monoclinic Cs2 Hf1 O12 W3 (C2) | DFT-HSE06 | calculated minimum vertical gap between the valence and conduction bands 4.43 eV | calculated Eg^SOC 4.35 eV | calculated lowest direct energy gap with spin–orbit effects 4.40 eV; vs expt.: CsHf0.5W1.5O6 (alloy, Fd-3m): band gap 3.5 eV (diffuse reflectance)